Simulation summary

sX-LDA predicts that Na₃SiTe₃ [C2/m] has a computed minimum direct band gap of 1.845 eV.
HISS gives L12 Pd₃Fe (-1.6% axial strain in the [110] direction) (remark: doubtful: the cells may be in different spin or electronic states, so their differences needn't come from the stated change) an average DOS within approximately ±0.2 eV of the Fermi level of 0.421 states/eV per atom, a near-EF spin polarization of -53.91 %, a largest on-site spin moment of 3.643 μ_B, a strain energy per atom of -60.94 meV/atom and a uniaxial stress (tension positive) of -2.316 GPa. In experiments on unstrained Pd3Fe (ordered AuCu3 type, Pm-3m), the ordered moment is 2.73 μB (for Fe).